First-principles data

Task: estimate the DFT-PBE result for rutile-type FeF$_2$ (-1% uniaxial strain along [100]).
Answer: lattice constant c 3.356 angstrom, ρ$_{calc}$ 4.176 g/cm^3, mean distance to the closest neighbouring atom 1.994 angstrom, minimum first-shell distance around F 1.994 angstrom, longest F bond length in the first coordination shell 2.148 angstrom and average transverse strain 0.410 %
Experimentally, unstrained FeF2 (rutile, P42/mnm) has a = 4.697, c = 3.309 Å and a density of 4.28 g/cm³.

Q: What does DFT-PBE give for SnHfSr$_2$O$_6$ (space group #83) (-0.8% uniaxial strain along [100])?
A: The lattice constant c is 4.186 angstrom, the ρ$_{calc}$ is 6.827 g/cm^3, the mean distance to the closest neighbouring atom is 2.189 angstrom, the minimum first-shell distance around Sn is 2.063 angstrom, the longest Sn bond length in the first coordination shell is 2.093 angstrom and the average transverse strain is 0.200 %.

Q: What does DFT-PBE give for NiSi (space group Pmmn)?
A: The lattice constant c is 4.721 angstrom, the ρ$_{calc}$ is 6.153 g/cm^3 and the mean distance to the closest neighbouring atom is 2.357 angstrom.
Experiment gives it c = 4.701 Å (synchrotron powder XRD, on the paper's own axes). Experiment gives NiSi (orthorhombic, Pnma) a density of 5.97 g/cm³ (calculated from X-ray lattice constants).

Q: What does DFT-PBEsol give for Ca2TiGeN4 (space group I-4) (-1% uniaxial strain along [100])?
A: The lattice constant c is 7.529 angstrom, the ρ$_{calc}$ is 3.938 g/cm^3, the mean distance to the closest neighbouring atom is 2.003 angstrom, the minimum first-shell distance around Ge is 1.872 angstrom, the longest Ge bond length in the first coordination shell is 1.880 angstrom and the average transverse strain is -0.024 %.

Task: estimate the DFT-PBEsol result for chalcopyrite ZnSiAs$_2$ (-2% biaxial strain in the (100) plane).
Answer: lattice constant c 10.70 angstrom, ρ$_{calc}$ 4.838 g/cm^3, mean distance to the closest neighbouring atom 2.368 angstrom, minimum first-shell distance around Si 2.349 angstrom and longest Si bond length in the first coordination shell 2.356 angstrom
In experiments on unstrained ZnSiAs2 (chalcopyrite, I-42d), a = 5.612, c = 10.887 Å (single crystal, 300 K, X-ray Bond method) and the density is 4.7 g/cm³.

Task: estimate the DFT-PBEsol result for Zn$_3$Be$_2$S$_4$Se (space group #160) (+1.6% uniaxial strain along [11-20]).
Answer: lattice constant c 45.25 angstrom, ρ$_{calc}$ 3.910 g/cm^3, mean distance to the closest neighbouring atom 2.197 angstrom, minimum first-shell distance around Be 2.081 angstrom, longest Be bond length in the first coordination shell 2.264 angstrom and average transverse strain -0.428 %

Task: estimate the DFT-PBE result for ZrHfSi$_2$O$_8$ (space group #119) (-1.2% uniaxial strain along [100]).
Answer: lattice constant c 6.041 angstrom, ρ$_{calc}$ 5.710 g/cm^3, mean distance to the closest neighbouring atom 1.717 angstrom, minimum first-shell distance around O 1.636 angstrom, longest O bond length in the first coordination shell 1.639 angstrom and average transverse strain 0.220 %

Task: estimate the DFT-PBE result for WTa$_2$Hf$_3$N$_6$ (space group #174) (+3.6% uniaxial strain along [1-100]).
Answer: lattice constant c 5.897 angstrom, ρ$_{calc}$ 13.31 g/cm^3, mean distance to the closest neighbouring atom 2.145 angstrom, minimum first-shell distance around Ta 2.174 angstrom, longest Ta bond length in the first coordination shell 2.217 angstrom and average transverse strain -0.879 %

Q: What does DFT-PBEsol give for ordered Sn$_{0.1}$Ge$_{0.9}$ (space group #160) (-1.2% uniaxial strain along [1-100])?
A: The lattice constant c is 50.15 angstrom, the ρ$_{calc}$ is 5.371 g/cm^3, the mean distance to the closest neighbouring atom is 2.470 angstrom, the minimum first-shell distance around Ge is 2.446 angstrom and the longest Ge bond length in the first coordination shell is 2.640 angstrom.

Q: What does DFT-PBE give for AlInZn$_3$O$_6$ (space group #160) (+0.75% uniaxial strain along [11-20])?
A: The lattice constant c is 41.82 angstrom, the ρ$_{calc}$ is 5.475 g/cm^3, the mean distance to the closest neighbouring atom is 1.976 angstrom, the minimum first-shell distance around In is 2.201 angstrom, the longest In bond length in the first coordination shell is 2.212 angstrom and the average transverse strain is -0.245 %.

Task: estimate the DFT-PBEsol result for Ni$_2$Pt$_3$Co$_2$Mn (space group #99) (remark: doubtful).
Answer: lattice constant c 13.98 angstrom

Q: What does DFT-PBE give for AlSc$_2$InN$_4$ (space group #115) (-2.25% uniaxial strain along [100])?
A: The lattice constant c is 9.672 angstrom, the ρ$_{calc}$ is 4.327 g/cm^3, the mean distance to the closest neighbouring atom is 2.050 angstrom, the minimum first-shell distance around Al is 1.952 angstrom, the longest Al bond length in the first coordination shell is 1.972 angstrom and the average transverse strain is 0.771 %.

Task: estimate the DFT-PBEsol result for InSc$_2$YN$_4$ (space group #139) (+0.75% uniaxial strain along [100]).
Answer: lattice constant c 9.193 angstrom, ρ$_{calc}$ 5.829 g/cm^3, mean distance to the closest neighbouring atom 2.298 angstrom, minimum first-shell distance around Sc 2.297 angstrom, longest Sc bond length in the first coordination shell 2.338 angstrom and average transverse strain -0.176 %

Task: estimate the DFT-PBEsol result for LiTaO3 (space group R-3c) (remark: doubtful).
Answer: lattice constant c 13.63 angstrom
As measured, it has a = 5.22, c = 13.763 Å (trigonal).

Task: estimate the DFT-PBE result for Al$_2$LuYO$_6$ (space group #164) (+0.8% biaxial strain in the (10-10) plane).
Answer: lattice constant c 11.61 angstrom, ρ$_{calc}$ 5.774 g/cm^3, mean distance to the closest neighbouring atom 1.948 angstrom, minimum first-shell distance around Y 2.255 angstrom, longest Y bond length in the first coordination shell 2.264 angstrom and (10$\bar{1}$0) out-of-plane strain -0.793 %

Q: What does DFT-PBE give for ordered ZnTe$_{0.5}$Se$_{0.5}$ (space group #115) (-1% biaxial strain in the (100) plane)?
A: The lattice constant c is 5.880 angstrom, the ρ$_{calc}$ is 5.362 g/cm^3, the mean distance to the closest neighbouring atom is 2.538 angstrom, the minimum first-shell distance around Se is 2.504 angstrom, the longest Se bond length in the first coordination shell is 2.517 angstrom and the (100) out-of-plane strain is 0.736 %.

Q: What does DFT-PBE give for V$_2$H (space group #141) (-2% biaxial strain in the (100) plane)?
A: The lattice constant c is 6.560 angstrom, the ρ$_{calc}$ is 6.045 g/cm^3, the mean distance to the closest neighbouring atom is 1.764 angstrom, the minimum first-shell distance around H is 1.762 angstrom, the longest H bond length in the first coordination shell is 1.766 angstrom and the (100) out-of-plane strain is 1.696 %.
As measured, unstrained V2H (β1, tetragonal, I41/amd) has a = 6.001, c = 6.619 Å.

Task: estimate the DFT-PBE result for FeNaN (space group #186) (+1% biaxial strain in the (10-10) plane).
Answer: lattice constant c 9.971 angstrom, ρ$_{calc}$ 3.929 g/cm^3, mean distance to the closest neighbouring atom 2.066 angstrom, minimum first-shell distance around Fe 1.796 angstrom, longest Fe bond length in the first coordination shell 1.802 angstrom and (10$\bar{1}$0) out-of-plane strain -0.593 %

Task: estimate the DFT-PBE result for Li2ZnSnS4 (space group I-42m) (+1.5% uniaxial strain along [100]).
Answer: lattice constant c 11.53 angstrom, ρ$_{calc}$ 3.118 g/cm^3, mean distance to the closest neighbouring atom 2.397 angstrom, minimum first-shell distance around Sn 2.438 angstrom, longest Sn bond length in the first coordination shell 2.438 angstrom and average transverse strain -0.596 %
Measurements on unstrained Li2ZnSnS4 (phase not stated) find a density of 3.173 g/cm³ (calculated from X-ray cell).

Q: What does DFT-PBE give for AlBN$_2$ (space group #115) (+2% biaxial strain in the (100) plane)?
A: The lattice constant c is 4.224 angstrom, the ρ$_{calc}$ is 3.226 g/cm^3, the mean distance to the closest neighbouring atom is 1.715 angstrom, the minimum first-shell distance around N is 1.655 angstrom, the longest N bond length in the first coordination shell is 1.881 angstrom and the (100) out-of-plane strain is -0.667 %.

Task: estimate the rev-vdW-DF2 result for AlAuY$_2$Te$_5$ (space group #156) (+2.4% biaxial strain in the (10-10) plane).
Answer: lattice constant c 17.51 angstrom, ρ$_{calc}$ 6.242 g/cm^3, mean distance to the closest neighbouring atom 2.877 angstrom, minimum first-shell distance around Y 2.946 angstrom, longest Y bond length in the first coordination shell 3.252 angstrom and (10$\bar{1}$0) out-of-plane strain -1.256 %

Q: What does DFT (LDA) give for NbCu$_2$N$_2$Br (space group #187) (+4.5% biaxial strain in the (10-10) plane)?
A: The lattice constant c is 9.548 angstrom, the ρ$_{calc}$ is 6.841 g/cm^3, the mean distance to the closest neighbouring atom is 2.113 angstrom, the minimum first-shell distance around Br is 2.517 angstrom, the longest Br bond length in the first coordination shell is 2.517 angstrom and the (10$\bar{1}$0) out-of-plane strain is -2.842 %.

Q: What does DFT-PBE give for Zn$_2$MgO$_3$ (space group #156) (-4.5% biaxial strain in the (10-10) plane)?
A: The lattice constant c is 15.04 angstrom, the ρ$_{calc}$ is 4.771 g/cm^3, the mean distance to the closest neighbouring atom is 1.972 angstrom, the minimum first-shell distance around Zn is 1.974 angstrom, the longest Zn bond length in the first coordination shell is 2.007 angstrom and the (10$\bar{1}$0) out-of-plane strain is 4.770 %.

Q: What does DFT-PBEsol give for ScInY2O6 (space group R3) (-3% biaxial strain in the (10-10) plane)?
A: The lattice constant c is 14.10 angstrom, the ρ$_{calc}$ is 5.684 g/cm^3, the mean distance to the closest neighbouring atom is 2.099 angstrom, the minimum first-shell distance around In is 2.095 angstrom, the longest In bond length in the first coordination shell is 2.279 angstrom and the (10$\bar{1}$0) out-of-plane strain is 2.810 %.

Q: What does DFT-PBEsol give for AlGaCu$_2$Se$_4$ (space group #82) (+3% uniaxial strain along [100])?
A: The lattice constant c is 10.93 angstrom, the ρ$_{calc}$ is 5.189 g/cm^3, the mean distance to the closest neighbouring atom is 2.405 angstrom, the minimum first-shell distance around Cu is 2.396 angstrom, the longest Cu bond length in the first coordination shell is 2.400 angstrom and the average transverse strain is -1.111 %.

Task: estimate the DFT (r2SCAN) result for chalcopyrite GaCuS$_2$ (space group #122) (+1.2% biaxial strain in the (100) plane).
Answer: lattice constant c 10.64 angstrom, ρ$_{calc}$ 4.365 g/cm^3, mean distance to the closest neighbouring atom 2.301 angstrom, minimum first-shell distance around S 2.301 angstrom, longest S bond length in the first coordination shell 2.304 angstrom and (100) out-of-plane strain -1.417 %
In experiments on unstrained GaCuS2 (chalcopyrite, I-42d), a = 5.348, c = 10.483 Å. In experiments on unstrained GaCuS2 (gallite, I-42d), the density is 4.35 g/cm³ (calculated from X-ray cell).

Task: estimate the DFT-PBEsol result for TiZrHf$_2$O$_8$ (space group #82) (-1.2% biaxial strain in the (100) plane).
Answer: lattice constant c 10.23 angstrom, ρ$_{calc}$ 8.110 g/cm^3, mean distance to the closest neighbouring atom 1.964 angstrom, minimum first-shell distance around Ti 1.834 angstrom, longest Ti bond length in the first coordination shell 1.871 angstrom and (100) out-of-plane strain 0.834 %

Task: estimate the PBE+D3(BJ) result for ZnGeN$_2$ (space group #187) (at 0.5 GPa) (remark: doubtful).
Answer: lattice constant c 5.339 angstrom

Q: What does DFT-PBE give for Co$_6$LiP$_4$ (space group #187) (+4.5% biaxial strain in the (10-10) plane)?
A: The lattice constant c is 3.480 angstrom, the ρ$_{calc}$ is 6.166 g/cm^3, the mean distance to the closest neighbouring atom is 2.259 angstrom, the minimum first-shell distance around P is 2.155 angstrom, the longest P bond length in the first coordination shell is 2.400 angstrom and the (10$\bar{1}$0) out-of-plane strain is -2.982 %.

Task: estimate the DFT-PBEsol result for CdHgSr$_4$Ge$_2$ (space group #166) (-2% biaxial strain in the (11-20) plane).
Answer: lattice constant c 26.23 angstrom, ρ$_{calc}$ 6.009 g/cm^3, mean distance to the closest neighbouring atom 3.268 angstrom, minimum first-shell distance around Ge 3.262 angstrom, longest Ge bond length in the first coordination shell 3.366 angstrom and (11$\bar{2}$0) out-of-plane strain 1.025 %

Task: estimate the DFT-PBEsol result for TiZrPb$_2$O$_6$ (space group #107) (+2% biaxial strain in the (100) plane).
Answer: lattice constant c 8.463 angstrom, ρ$_{calc}$ 7.881 g/cm^3, mean distance to the closest neighbouring atom 2.049 angstrom, minimum first-shell distance around Ti 1.812 angstrom, longest Ti bond length in the first coordination shell 2.274 angstrom and (100) out-of-plane strain -1.354 %

Task: estimate the DFT-PBEsol result for GaIn$_2$BAs$_4$ (space group #82) (-1% biaxial strain in the (100) plane).
Answer: lattice constant c 10.94 angstrom, ρ$_{calc}$ 5.723 g/cm^3, mean distance to the closest neighbouring atom 2.272 angstrom, minimum first-shell distance around As 2.096 angstrom, longest As bond length in the first coordination shell 2.097 angstrom and (100) out-of-plane strain 0.948 %